DFT results

Calculations on MgLiSn (F-43m) with DFT (PBE) yield a bulk modulus of 34 GPa.
Calculations on HfZrTi2O8 (C222) (+2% uniaxial strain parallel to [010]) with PBE0 yield a calculated smallest direct gap of 4.544 eV.
With SevenNet-l3i5 (machine-learned potential), we obtain for PtAgCuGa (Pmmm) (remark: without LO-TO splitting) a highest zone-center phonon of 191 cm-1.
Calculations on MnCoNi6 (P4/mmm) with MACE-MPA-0 (machine-learned potential) yield a bulk modulus of 194 GPa.
With DFT-LDA, we obtain for a free-standing 2D crystal of Al2SeS a calculated smallest direct gap of 2.584 eV.
Calculations on TiPdSi2 (Pmc2_1) ((100) biaxial strain, ε = -0.5%) with RPBE yield a density of states within about 0.2 eV of the Fermi level of 0.430 states/eV per atom.
With DFT (PBE), we obtain for PdNi (R-3m) (-0.5% uniaxial strain along [11-20]) a density of states within about 0.2 eV of the Fermi level of 1.626 states/eV per atom, a mean Fermi velocity of 2.799 10⁵ m/s, a spin polarisation near the Fermi level of -77.64 %, a largest spin moment on one atom of 0.802 μB, an energy relative to the unstrained cell of 0.223 meV/atom and a uniaxial stress, positive in tension of -0.957 GPa.
Calculations on anti-litharge copper iodide (+1% uniaxial strain parallel to [110]) with optB88-vdW yield a volume of 27 Å³/atom. Experimentally, unstrained CuI (F-43m) has a volume of 29.08 Å³/atom (diffraction).
With TPSS, we obtain for w-BN (P63mc) (-2% biaxial strain in the (11-20) plane) a calculated band gap of 5.2 eV. In the lab, unstrained BN (hexagonal (h-BN), P63/mmc) shows a band gap of 5.8 eV (reflection).
Calculations on HfTiGe2 (Pmma) (under uniaxial strain of -3.6% in the [001] direction, other dimensions fixed) with DFT (PBE) yield a density of states within about 0.2 eV of the Fermi level of 0.477 states/eV per atom.
Calculations on Sn3SiO8 (Immm) with DFT (PBEsol) yield a formation energy of -2.0 eV/atom.
Calculations on Au3In2Sn (C2/m) with WC (remark: doubtful: it relaxed to a cell whose proportions differ from the given one's by over 8%) yield a density of states within about 0.2 eV of the Fermi level of 0.329 states/eV per atom.
With PET-OMAD-S (machine-learned potential), we obtain for Hg3Zn3S5Te (P3m1) a shear modulus (Hill average) of 20.10 GPa, a Young's modulus (Hill average) of 54.27 GPa, an elastic constant C11 of 84.19 GPa, an elastic constant C12 of 48.44 GPa, an elastic constant C13 of 42.26 GPa and an elastic constant C33 of 111.6 GPa.
With PBE+D3, we obtain for Mg3Cd2Zn3O8 (P3m1) (+1.5% uniaxial strain parallel to [1-100]) an electron effective mass of 0.19 m_e.
With PBEsol+D3(BJ), we obtain for BiSbTe2 (P3m1) a formation energy of -0.2 eV/atom.
With DFT (PBEsol), we obtain for SnCSi2O8 (C2) ((001) biaxial strain, ε_∥ = -2.25%, ε_⊥ = 0) a calculated band gap of 2.7 eV.
Calculations on Hg2BrI (I4mm) ((110) biaxial strain, ε = +3%) with DFT (PBEsol) yield a hole mass (harmonic mean over directions) of 0.656 m_e, an energy relative to the unstrained cell of 10.86 meV/atom and a mean in-plane stress, positive in tension of 1.635 GPa.
With DFT-LDA, we obtain for Sr3CdIrO6 (R-3c) a magnetic moment of 0.1 μB/atom.
With rev-vdW-DF2, we obtain for Mo2SeTe3 (P3m1) ((0001) biaxial strain, ε = +1.2%) a hole mass (harmonic mean over directions) of 1.406 m_e, an energy relative to the unstrained cell of 3.274 meV/atom and a mean in-plane stress, positive in tension of 1.879 GPa.
Calculations on Na2Mg3Te4 (P-43m) with AM05 yield a hole mass (harmonic mean over directions) of 0.547 m_e, a shear modulus (Hill average) of 7.69 GPa, a Young's modulus (Hill average) of 20.89 GPa, an elastic constant C11 of 36.15 GPa and an elastic constant C12 of 18.54 GPa.
Calculations on VAl3O6 (R3) with rSCAN (remark: doubtful: it includes the strain energy of another functional's geometry) yield a formation energy of -3.2 eV/atom.
With SevenNet-l3i5 (machine-learned potential), we obtain for GdFeO3-type SRO (-1% uniaxial strain parallel to [001]) a volume of 13 Å³/atom. As measured, unstrained SrRuO3 (Pnma) has a volume of 12.08 Å³/atom (diffraction).
Calculations on Ta2VC3 (Immm) ((001) biaxial strain, ε_∥ = +2.4%, ε_⊥ = 0) with DFT (PBE) yield a calculated band gap of 0.0 eV.
With DFT (PBE), we obtain for AlInB2Sb4 (P-4m2) ((110) biaxial strain, ε = -2%) a volume of 25 Å³/atom.
With r2SCAN meta-GGA, we obtain for HfZrS2Se2 (P1) (P1 configuration, 67% heteroatomic pairs) a volume of 32 Å³/atom.
Calculations on InGa2N3 (P63mc) with r2SCAN meta-GGA yield an elastic Debye temperature of 516.2 K.
With PET-OMat-S+D3(BJ) (machine-learned potential), we obtain for olivine-type magnesium thioaluminate ((010) biaxial strain, ε = +0.75%) a volume of 19 Å³/atom. When unstrained MgAl2S4 (Pnma) is measured, the volume is 19.10 Å³/atom (diffraction).
Calculations on Ca2CdSnF8 (P4mm) (on the lattice of Ca2PbSnF8) with PBE+D3(BJ) yield a mean distance to the nearest neighbour of 2.237 Å and a mean distance from the Cd site to its 5 nearest neighbours of 2.169 Å.
With DFT-LDA, we obtain for NbTiSe3Te (P3m1) (-0.75% biaxial strain in the (0001) plane) a calculated band gap of 0.0 eV.
With DFT (PBE), we obtain for wurtzite mercury telluride a volume of 35 Å³/atom. As measured, HgTe (F-43m) has a volume of 33.50 Å³/atom (diffraction).
With MACE-MPA-0 (machine-learned potential), we obtain for rutile tin dioxide (under uniaxial strain of +1.6% in the [001] direction, other dimensions fixed) an energy relative to the unstrained cell of 3.448 meV/atom and a uniaxial stress, positive in tension of 5.427 GPa.
With AM05, we obtain for NiV2 (Fm-3m) a formation energy of 0.6 eV/atom.